We ran HISS on SnZnK₂SeTe₃ (Cm) and found that its cell volume per atom is 35.2 A^3/atom.
When LiS₈ (P-1) (under an applied pressure of 6 GPa) is calculated with rVV10, the cell volume per atom is 18.4 A^3/atom.
We ran TM on η-Sn₄Au (Ccce) ((001) biaxial strain, ε = +1.6%) and found that its cell volume per atom is 24.8 A^3/atom. Measurements on unstrained Sn4Au (Aea2) find a volume of 24.84 Å³/atom (diffraction).
We ran HISS on Cd₄Mo (Im-3m) (fixed MoIn₄ cell) (remark: doubtful) and found that its softest optical mode frequency at q = 0 (negative if unstable) is -27.25 cm-1.